Sn₄AuPt₃Sr₂ in P4̄m2, #115 by PET-OMat-S (machine-learned potential) (remark: without LO-TO splitting) => top zone-centre optical mode 174 cm⁻¹
Au4GeSb3 in Pm-3m by DFT-PBEsol (remark: without LO-TO splitting) => top zone-centre optical mode 150 cm⁻¹
SnAg₂Ni₅ in I4/mmm, #139 by DFT-PBEsol (remark: without LO-TO splitting) => top zone-centre optical mode 258 cm⁻¹
LaCa₃Se₄ in Cmmm, #65 by MACE-MPA-0 (machine-learned potential) (remark: without LO-TO splitting) => top zone-centre optical mode 184 cm⁻¹
Na2FeC5N6H4O3 in Pnnm by DFT-r2SCAN (remark: without LO-TO splitting) => top zone-centre optical mode 3797 cm⁻¹; vs experimental value: highest zone-centre phonon 3630 cm⁻¹ (FTIR)
WLaO₄ in Cmmm, #65 by DFT-HSE06 (remark: without LO-TO splitting) => top zone-centre optical mode 812 cm⁻¹
InZn₂P₂ in I4/mmm, #139 by DFT-PBEsol (remark: without LO-TO splitting) => top zone-centre optical mode 272 cm⁻¹
Sc2OsPd in P4/mmm by DFT-PBEsol (remark: without LO-TO splitting) => top zone-centre optical mode 334 cm⁻¹
BiCsF₄ in C2, #5 by PET-MAD-S 1.6 (machine-learned potential) (remark: without LO-TO splitting) => top zone-centre optical mode 425 cm⁻¹
HfSc₂Sr₃O₉ in P3̄m1, #164 by MACE-MPA-0 (machine-learned potential) (remark: without LO-TO splitting) => top zone-centre optical mode 724 cm⁻¹
AlB₄N₃As₂ in R3m, #160 by GFN1-xTB (tight binding) (remark: without LO-TO splitting) => top zone-centre optical mode 1021 cm⁻¹
Pb₂MnPtO₆ in R3̄, #148 by PET-OMat-S (machine-learned potential) (remark: without LO-TO splitting) => top zone-centre optical mode 538 cm⁻¹